First-principles data

When LuHf2Os6 (R-3m) is calculated with r2SCAN, the net magnetic moment μ is 0.00 μB per atom. When Sb2Te2S (R-3m, no. 166) is calculated with r²SCAN+D4, the volume per atom is 30.2 Å3/atom. When CuMg2ScTe4 (I-4, no. 82) is calculated with r²SCAN+rVV10, the calculated energy band gap is 1.77 eV. We ran revTPSS on an interstitial H atom (H_{i}) in ZrGa3 (Pm-3m, no. 221) (remark: in a cell of 8 atoms) and found that its binding energy (BE) of one additional H atom is -0.98 eV and its effective volume of one added hydrogen atom is 3.9 Å³. When ZnSc4N3 (P6_3/mmc, no. 194) is calculated with r2SCAN (remark: with most of the surface rearranged), the crystal elongation from the Wulff construction is 1.18, the flatness of the equilibrium crystal shape is 1, the fraction of the Wulff shape covered by the predominant {hkl} family is 63 %, the area-weighted mean surface energy from the Wulff construction is 1.40 J m⁻² and the E_f of a 5 nm nanoparticle is -1.508 eV per atom. When HgW2Se2S2 (P-3m1, no. 164) is calculated with r²SCANh, the calculated direct band gap is 1.14 eV, the calculated band gap including spin-orbit coupling is 0.83 eV, the ρ is 8.74 g/cm3 and the signed distance to the hull of all other phases (positive above) is 23 meV/atom. We ran HSEsol on SrNb2O6 (Pbcn) and found that its E_f is -3.02 eV per atom. We ran r²SCANh on In12Ga11Si2P23 (P3m1, no. 156) and found that its calculated band gap including spin-orbit coupling is 0.68 eV. We ran r2SCAN on K3Sr2Ca2Bi3F20 (I41/amd) and found that its E_f is -3.35 eV per atom. We ran r2SCAN on LiAlGe (F-43m) and found that its incompressibility is 62 GPa. When CrTi3N4 (Pm-3m, no. 221) is calculated with r2SCAN, the E_f is -1.65 eV per atom. When HgIn14Ge6S28 (100) (P-1, no. 2) is calculated with r2SCAN (remark: perhaps lowered by a distortion), the E_surf is 0.30 J m⁻². We ran r2SCAN on LaPdNH2 (P4/mmm, no. 123) and found that its volume per atom is 11.6 Å3/atom. When LaAuAl3 (110) (I4mm, no. 107) is calculated with r2SCAN, the E_surf is 1.35 J m⁻². We ran r²SCAN+rVV10 on aragonite-type LaBO3 and found that its volume per atom is 12.2 Å3/atom. Measurements on it find a volume of 12.39 Å³/atom (296 K, diffraction). We ran r²SCAN+rVV10 on La2Bi (001) (I4/mmm, no. 139) and found that its E_surf is 0.77 J m⁻².